Simulation summary

Cu2MoO5 (C2/m, No. 12) by HSE06 hybrid DFT → static k value 9
SrNb6O16 (Cm, No. 8) by r2SCANh → static k value 39
Fe15O16 (P1, No. 1) by r2SCAN+U, with HSE06's ε∞ → static k value 17
Na3InO3 (P21/c) by r2SCAN meta-GGA → static k value 8
xenotime-type LuPO4 by HSEsol → static k value 8
triclinic CuWO4 (P-1, No. 2) by r2SCAN+U, with HSE06's ε∞ → static k value 15
NaBiTe2 (Fd-3m, No. 227) by r2SCAN+rVV10 → static k value 46
Ag2O3 (Fdd2) by r2SCAN meta-GGA → static k value 13
double perovskite LiLa2RuO6 by r2SCAN, with HSE06's ε∞ → static k value 25
Sr2ZnSbP (Cmc21) by r2SCAN meta-GGA → static k value 16
B2 CsCl by PBE0 → static k value 9 [experimental value: static permittivity = 7.2 (table mostly at 300 K)]
Ca3MoO6 (P21/c, No. 14) by HSE06 hybrid DFT → static k value 34
Ba6ThO8 (Fm-3m, No. 225) by r2SCAN meta-GGA → static k value 26
forsterite (Mg2SiO4) (Pnma) by HSE06 hybrid DFT → static k value 7 [experimental value: static permittivity = 6.2 (forsterite, 298 K)]
SmInS3 (Pmc21) by r2SCAN+rVV10 → static k value 16
zinc-blende AlSb by r2SCAN meta-GGA → static k value 12 [experimental value: static permittivity = 12.04]
ordered Sr0.8Ca0.2O (I4/m, No. 87) by r2SCAN0 → static k value 17
Sr2FeAl3O8 (P21, No. 4) by r2SCAN+U, with HSE06's ε∞ → static k value 9
Rb2VO3 (Cmce, No. 64) by r2SCAN+U, with HSE06's ε∞ → static k value 7
Sr3Ga2As4 (C2/c, No. 15) by r2SCANh → static k value 17
alpha-NiMoO4 by r2SCAN+U, with HSE06's ε∞ → static k value 10
SrMnSeO6 (P312, No. 149) by r2SCAN+U, with HSE06's ε∞ → static k value 11
Ca3NbO6 (Cmc21, No. 36) by r2SCAN, with HSE06's ε∞ → static k value 12
Mn2VO5 (C2/c, No. 15) by r2SCAN+U, with PBEsol+U's ε∞ → static k value 16